{"compound": "Ba4As2Te", "space_group": "Pnma", "method": "r²SCAN+rVV10", "magnetic moment per atom [μB per atom]": 0.00}
{"compound": "Ni4PtB2S", "space_group": "I4/mcm", "method": "r²SCAN", "mass density [g/cm3]": 9.76, "energy above the lowest-energy combination of other phases [meV per atom]": 289, "cohesive energy per atom [eV per atom]": 5.02, "density of states at the Fermi level [per eV per atom]": 0.67}
{"compound": "BaSrLaAlO5", "space_group": "Ima2", "method": "an estimate of Ce³⁺'s light (r²SCAN+U ΔSCF and a learned potential's force constants, scaled to measurement)", "predicted energy of the 5d–4f luminescence of Ce³⁺ [eV]": 2.53}
{"compound": "TiTaAuN", "space_group": "R-3m", "system": "(0001) surface", "method": "r²SCAN", "r2SCAN energy change on adsorption of H2O without dissociation [eV]": -0.29}
{"compound": "RbTi5O8", "space_group": "Cm", "method": "r²SCAN", "remark": "the magnetic order is undecided", "highest magnetic moment on any atom [μ_B]": 0.65, "magnetization [T]": 0.13, "absolute spin polarisation at the Fermi level [%]": 97, "energy of the lowest non-ferromagnetic order relative to the ferromagnetic state [meV per magnetic atom]": 0.0}
{"compound": "Pd3Hg", "space_group": "I4/mmm", "system": "(114)-oriented surface", "method": "RPBE", "oxygen adsorption energy calculated with the RPBE functional [eV]": 1.59, "DFT-RPBE OH adsorption energy [eV]": 0.87, "E_ads(O) − E_ads(OH) (RPBE) [eV]": 0.72}
{"compound": "Na6HfSn2S9", "space_group": "C2/m", "method": "HSE", "calculated bandgap [eV]": 2.63}
{"compound": "Na2GaAlO4", "space_group": "Pc", "method": "r²SCAN+rVV10", "mean atomic volume [Å3/atom]": 12.5}
{"compound": "Pb2HfO6", "space_group": "Pbcn", "method": "r²SCAN+rVV10", "heat of formation [eV per atom]": -1.95}
{"compound": "sodium orthovanadate", "space_group": "Imma", "system": "He_i defect", "method": "r²SCAN", "ΔM_tot of the cell on adding one He atom [μ_B]": 0.00}
{"compound": "Ba4PtSe3", "space_group": "I4/mmm", "method": "HSE", "calculated minimum direct band gap [eV]": 2.80, "calculated Eg^SOC [eV]": 2.56}
{"compound": "NiP2", "space_group": "Pbca", "method": "r²SCAN", "mean atomic volume [Å3/atom]": 13.6, "experiment": "NiP2 (C2/c): volume 14.59 Å³/atom (diffraction)"}
{"compound": "Cs4BeGa3Ti3O12(AsO4)", "space_group": "P1", "system": "v_O (q = 0) defect, O-rich conditions", "method": "r²SCAN", "formation energy [eV]": 2.29}
{"compound": "Nb3Bi2N", "space_group": "I4/mmm", "method": "r²SCAN", "heat of formation [eV per atom]": -0.39}
{"compound": "RbLiBa2Hg2Se2S2F2", "space_group": "C2/m", "method": "r²SCAN+rVV10", "mass density [g/cm3]": 5.85, "energy above the lowest-energy combination of other phases [meV per atom]": 44, "cohesive energy per atom [eV per atom]": 3.75}
{"compound": "MgFe2O3", "space_group": "C2/c", "method": "r²SCAN+U", "shear modulus μ [GPa]": 79, "tensile modulus [GPa]": 205}
{"compound": "Y2ZnSe4", "space_group": "Fd-3m", "method": "r²SCAN+rVV10", "shallow-donor binding energy in the hydrogenic effective-mass approximation [meV]": 14.3, "effective Bohr radius of a hydrogenic donor [Å]": 34.1, "total (electronic + ionic) dielectric constant ε0 for screening of a point charge": 14.7}
{"compound": "NiSn", "space_group": "P6_3/mmc", "method": "r²SCAN", "mean atomic volume [Å3/atom]": 17.0, "experiment": "volume 18.18 Å³/atom (diffraction)"}
{"compound": "Sr2Si5N8", "space_group": "Cc", "method": "an estimate of Ce³⁺'s light (PBEsol ΔSCF and a learned potential's force constants)", "estimated Stokes shift for trivalent cerium [eV]": 0.34, "estimated spectral width of each of the two luminescence bands of trivalent cerium at 300 K [meV]": 238}
{"compound": "BaAg2GeS4", "space_group": "I-42m", "method": "HSE", "calculated minimum direct band gap [eV]": 2.16}
{"compound": "MgB2C", "space_group": "Cmcm", "system": "(001)-oriented surface, alternate slab termination", "method": "r²SCAN", "surface energy per unit area [J/m^2]": 1.74}
{"compound": "Na16Si7O20(O2)2", "space_group": "P1", "method": "HSE", "calculated minimum direct band gap [eV]": 4.15, "mass density [g/cm3]": 2.51, "energy above the lowest-energy combination of other phases [meV per atom]": 74}
{"compound": "K2AgAl13Te20", "space_group": "P1", "method": "r²SCAN+rVV10", "mean atomic volume [Å3/atom]": 32.6}
{"compound": "SnGe20Si11", "space_group": "I-42m", "system": "(001)-oriented surface", "method": "r²SCAN", "surface energy per unit area [J/m^2]": 1.24}
{"compound": "Mn5Si3C", "space_group": "P6_3/mcm", "method": "a learned potential, on slabs that it relaxed and DFT didn't", "area-weighted surface energy of the Wulff shape (MLIP-relaxed slabs, no DFT relaxation) [J/m^2]": 2.05, "area fraction of the dominant facet family in the Wulff shape (MLIP-relaxed slabs, no DFT relaxation) [%]": 55, "equilibrium morphology flatness from MLFF-optimised slabs without DFT re-optimisation": 1.08, "equilibrium morphology elongation (slabs optimised with an ML potential, not with DFT)": 1, "sphericity of the equilibrium crystal shape from slabs relaxed with a machine-learning potential rather than DFT": 0.97}
{"compound": "Pt2SnSb", "space_group": "Pmmn", "system": "(102)-oriented surface", "method": "r²SCAN", "work function φ [eV]": 4.72}
{"compound": "KNaBiS2", "space_group": "P-1", "method": "r²SCAN+rVV10", "incompressibility [GPa]": 20}
{"compound": "Hf2Nb2C3As2", "space_group": "R-3m", "method": "r²SCAN", "shear modulus μ [GPa]": 116, "tensile modulus [GPa]": 292}
{"compound": "Na11Zr24N36", "space_group": "P-31m", "system": "(10-11)-oriented surface", "method": "r²SCAN", "surface energy per unit area [J/m^2]": 1.77}
{"compound": "InTh4Te3", "space_group": "Im-3m", "system": "(211)-oriented surface", "method": "r²SCAN+rVV10", "work function φ [eV]": 3.27}
{"compound": "Li4Zn3S5", "space_group": "R3m", "system": "(11-23) surface", "method": "r²SCAN", "surface energy per unit area [J/m^2]": 0.59}
{"compound": "MnAl2O4 spinel", "space_group": "Fd-3m", "method": "r²SCAN+U", "highest magnetic moment on any atom [μ_B]": 4.01, "magnetization [T]": 0.00, "energy of the lowest non-ferromagnetic order relative to the ferromagnetic state [meV per magnetic atom]": -28, "experiment": "ordered moment 3.58 μB (spinel, for Mn, 4.2 K, tetrahedral site, inversion 0.042, not corrected for inversion, neutron diffraction)"}